{"formula": "W2MoS3Se3", "sg": "Cm", "case": "sheet, 2 layers", "xc": "PBE+D3(BJ)", "calculated smallest direct gap [eV]": 1.561}
{"formula": "Ga2O3", "case": "(100) film, about 12 Å thick", "xc": "HSE06", "calculated smallest direct gap [eV]": 3.777}
{"formula": "BiBr3", "sg": "C2/m", "case": "sheet, 2 layers", "xc": "HSE06@PBE", "calculated smallest direct gap [eV]": 3.673}
{"formula": "ferroelectric orthorhombic hafnia", "xc": "LDA", "calculated smallest direct gap [eV]": 4.429, "lab value": "HfO2 (monoclinic, P21/c): smallest direct gap = 5.61 eV (powder, 300 K, diffuse reflectance)"}